compound; space group; case; experimental value; functional; remark; result
SrMgS2O8; P-3m1; -; -; MACE-MPA-0 (machine-learned potential); -; bulk modulus K 52 GPa
Mg2YN; R-3m; -; -; hybrid DFT (HSE06); -; "c13 19.20 GPa; c33 85.29 GPa; c44 13.19 GPa; ν_VRH 0.315; polycrystalline longitudinal elastic wave velocity vl 5.183 km/s; isotropic aggregate VS 2.691 km/s"
AgCu2PS4; Pmn2_1; +2.4% [010] uniaxial strain; -; hybrid DFT (HSE06); -; computed E_gap 2.45 eV
ScRhPt2; P4/mmm; -1% uniaxial strain along [100]; -; DFT (r2SCAN); -; volume 15.3 A^3/atom
Zn2SnSiAs4; I-42m; +0.8% biaxial strain parallel to (001); -; PET-OMAD-S (machine-learned potential); -; min. optical phonon freq. at Γ (imag. as negative) 66.60 1/cm
HfPtSe2Te2; C2/m; -; -; vdW-DF2; -; volume 29.4 A^3/atom
Ta4Au; Fmmm; -; -; hybrid DFT (HSE06); without LO-TO splitting; ω_max(Γ) 163 1/cm
VSiW; I4mm; -; -; r²SCAN+rVV10; -; formation energy -0.22 eV atom⁻¹
silica (SiO2); P2_1/c; -; SiO2 (rutile (stishovite), P42/mnm): highest zone-centre phonon = 967 cm⁻¹ (Raman scattering); DFT (PBEsol); without LO-TO splitting; ω_max(Γ) 1190 1/cm
ScRhCuAu; Pmmm; -; -; PET-MAD-S 1.6 (machine-learned potential); without LO-TO splitting; ω_max(Γ) 239 1/cm
LaAlSeS; Pm; -; -; PET-OMAD-S (machine-learned potential); -; formation energy -1.40 eV atom⁻¹
ZnSc2InN; P4/mmm; -; -; DFT (PBEsol); -; "D(E) averaged from about 0.2 eV below to about 0.2 eV above EF 0.355 states/eV per atom; G_Hill 67.34 GPa; Hill-averaged Young's modulus 166.8 GPa; c11 232.6 GPa; c12 48.48 GPa; c13 73.57 GPa"